DFT results

GeTa2C2Sn (space group P3m1) by DFT-PBE => volume 17.4 Å³/atom
Fe₃Zr₂Si (space group #194) by DFT-PBE => volume 14.4 Å³/atom
ZrHfCaSrO₆ (space group #216), P = 6 GPa by DFT-r2SCAN => volume 13.4 Å³/atom
InGaP2 (space group P3m1), -0.8% biaxial strain in the (0001) plane by GFN1-xTB (tight binding) => volume 23.8 Å³/atom
NiMnCoRu (space group #47) by WC => volume 11.3 Å³/atom
MgCdZnO3 (space group P3m1), -2% biaxial strain in the (11-20) plane by DFT (LDA) => volume 10.2 Å³/atom
CdAg (space group #187) by DFT-r2SCAN => volume 18.9 Å³/atom [experiment: CdAg (Pm-3m): volume 18.46 Å³/atom (diffraction)]
Ga₄PAs₂Sb (space group #38), uniaxially strained by +1% along [010] by PET-MAD-S 1.6 (machine-learned potential) => volume 23.8 Å³/atom
PbSn₄GeS₆ (space group #12) by DFT (LDA) => volume 22.7 Å³/atom
ordered Mg₀.₇₅Zn₀.₂₅O (space group #156) by DFT (LDA) => volume 11.5 Å³/atom
Hf₂BiLiO₆ (space group #225) by MACE-MPA-0 (machine-learned potential) => volume 13.8 Å³/atom
CoCrBi₂O₆ (space group #99) by SevenNet-0 (machine-learned potential) => volume 12.2 Å³/atom
PbCdLa₃Ca₃ (space group #166) by DFT-r2SCAN => volume 33.0 Å³/atom
GeSiN₂O (space group #9), (010) in-plane biaxial strain of +1.5% by DFT-PBEsol => volume 13.2 Å³/atom
In₃P₂As (space group #156), (0001) in-plane biaxial strain of -2% by PBE+D3 => volume 26.1 Å³/atom
Ta₃Ge₂Si₄ (space group #5), uniaxially strained by +1% along [100] by DFT-PBE => volume 15.3 Å³/atom